DFT results

Task: estimate the vdW-DF2 result for Nb_Ta in Ba3 Ca1 O9 Ta2 (P-3m1) (1 of 6 replaced).
Answer: calculated width of the largest electronic gap close to EF 3.388 eV and calculated highest occupied to lowest unoccupied eigenvalue gap 3.388 eV

Q: What does r2SCAN meta-GGA give for the (010) facet of F1 K2 N2 (C2/m) (3.8 Å slab)?
A: The γ_surf is 0.3 J/m².

Q: What does r²SCAN+D3(BJ)-ATM+SOC give for Te_i^× in Cd3 S1 Te3 Zn1 (R3m) (relative to the pure elements, supercell of 32 atoms) (remark: doubtful: it includes the strain energy of another functional's geometry)?
A: The energy of formation is 1.5 eV.

Task: estimate the r2SCAN meta-GGA result for Cl4 Cr1 Rb2 (I4/mmm).
Answer: volume 29 Å³/atom
In experiments on it, the volume is 29.78 Å³/atom (diffraction).

Task: estimate the optB88-vdW result for Sb_S (site 1 of 2) in a sheet of S5 Te1 Zr3 (1 of 20 replaced).
Answer: calculated width of the largest electronic gap close to EF 0.442 eV and calculated highest occupied to lowest unoccupied eigenvalue gap 0.000 eV

Q: What does HSE06 hybrid DFT give for the (100) facet of H1 N1 Sr1 (Cmcm) (12.9 Å slab)?
A: The CBM depth below vacuum is 1.1 eV.

Q: What does HSEsol give for a (001) film of NbRhPt3 (about 8 Å thick ({110} on the underlying tetragonal axes))?
A: The mean density of states in a window of roughly ±0.2 eV centred on EF is 0.504 states/eV per atom.

Q: What does r²SCAN+rVV10 give for Se_Sb in Ba2 Bi1 Hg1 Sb1 (Cmc2_1) (1 of 6 replaced) (remark: doubtful: it includes the strain energy of another functional's geometry)?
A: The ΔE_sub is -1.6 eV.

Q: What does AM05 give for CuAl2O4 spinel?
A: The mean density of states in a window of roughly ±0.4 eV centred on EF is 0.497 states/eV per atom, the spin polarisation in the vicinity of the Fermi level is -65.41 % and the largest local magnetic moment (spin contribution) is 0.630 μ_B.

Q: What does r²SCAN+D3(BJ)-ATM give for the (010) surface of MgRhSi2 (Cmcm) (13.4 Å film)?
A: The γ_surf is 1.4 J/m².

Q: What does r2SCAN meta-GGA give for O3 Sn2 Zn1 (Pmn2_1)?
A: The optical absorption threshold at 10 per micron is 1.958 eV, the reflectance at 589 nm is 27.09 %, the real refractive index (589 nm) is 2.952, the extinction coefficient κ (λ = 589 nm) is 0.760, the real refractive index (193 nm) is 1.681 and the extinction coefficient κ (λ = 193 nm) is 1.039.

Q: What does HSE06+D3(BJ) give for a neutral S vacancy (site 2 of 3) in Pt2S3Se (Pm) (24-atom cell)?
A: The calculated width of the largest electronic gap close to EF is 0.431 eV and the calculated highest occupied to lowest unoccupied eigenvalue gap is 0.431 eV.

Task: estimate the DFT (PBEsol) result for Hf_V in Al2 B2 O7 V1 (R32) (1 of 4 replaced).
Answer: calculated width of the largest electronic gap close to EF 0.628 eV and calculated highest occupied to lowest unoccupied eigenvalue gap 0.000 eV

Task: estimate the r²SCAN+D3(BJ) result for an ultrathin sheet of ordered W0.5Mo0.5S2 (Cm) (1L nanosheet).
Answer: cleavage energy 0.4 J/m²

Q: What does HSE06 hybrid DFT give for Co4 Fe1 (P-3m1)?
A: The mean density of states in a window of roughly ±0.4 eV centred on EF is 0.438 states/eV per atom, the spin polarisation in the vicinity of the Fermi level is -50.70 % and the largest local magnetic moment (spin contribution) is 3.117 μ_B.

Q: What does LDA+U give for As2 Cu1 Dy1 (P4/nmm)?
A: The volume is 17 Å³/atom.
Measurements on it find a volume of 18.57 Å³/atom (295 K, diffraction).